Simulation summary

strontium nickel bismuth oxide SrNi2Bi2O8 [R-3] by PBE+U => cell length a 5.309 Å, unit cell dimension c 23.07 Å
B2NAs [P3m1], at 2 GPa by rev-vdW-DF2 => cell length a 2.739 Å, unit cell dimension c 19.53 Å, mass density 4.339 g cm⁻³, nearest-neighbor distance averaged over all atoms 1.774 Å, average distance from the As site to its first coordination shell 2.067 Å
1T-TiSe2, at 2 GPa by PBE+D3(BJ) => cell length a 3.446 Å, unit cell dimension c 5.744 Å, mass density 5.786 g cm⁻³, nearest-neighbor distance averaged over all atoms 2.528 Å, shortest interatomic distance involving Ti 2.528 Å [lab value: TiSe2 (hexagonal, P-3m1) at ambient pressure: density = 5.26 g/cm³; TiSe2 (trigonal C6, P-3m1) at ambient pressure: a = 3.548, c = 5.988 Å (298 K)]
Ru-Co compound RuCo5 [C2/m], -2% biaxial strain in the (100) plane by DFT (PBEsol) => cell length a 13.00 Å, b lattice parameter 2.443 Å, unit cell dimension c 4.237 Å, mass density 10.34 g cm⁻³, nearest-neighbor distance averaged over all atoms 2.426 Å, shortest Co–X distance (X in the first shell) 2.413 Å
CdZn5S3Te3 [P3m1] by DFT-LDA => cell length a 4.033 Å, unit cell dimension c 20.09 Å, mass density 5.388 g cm⁻³, nearest-neighbor distance averaged over all atoms 2.415 Å
SrNiOTe [Cmcm], at 2 GPa by DFT (PBEsol) => cell length a 4.383 Å, b lattice parameter 18.80 Å, unit cell dimension c 3.846 Å, mass density 6.076 g cm⁻³, nearest-neighbor distance averaged over all atoms 2.209 Å, shortest Sr–X distance (X in the first shell) 2.539 Å
wurtzite GaAs by DFT (PBEsol) => cell length a 4.011 Å, unit cell dimension c 6.607 Å, mass density 5.219 g cm⁻³, nearest-neighbor distance averaged over all atoms 2.461 Å, shortest As–X distance (X in the first shell) 2.461 Å, maximum first-shell bond length around arsenic 2.471 Å [lab value: a = 3.989, c = 6.564 Å (powder); GaAs (zincblende, F-43m): density = 5.32 g/cm³ (300 K)]
ordered Hf0.5Ti0.5N [C2/m] by DFT (PBEsol) => cell length a 10.22 Å, b lattice parameter 3.089 Å, unit cell dimension c 5.365 Å, mass density 10.13 g cm⁻³, nearest-neighbor distance averaged over all atoms 2.140 Å, conventional-cell β 99.92 degrees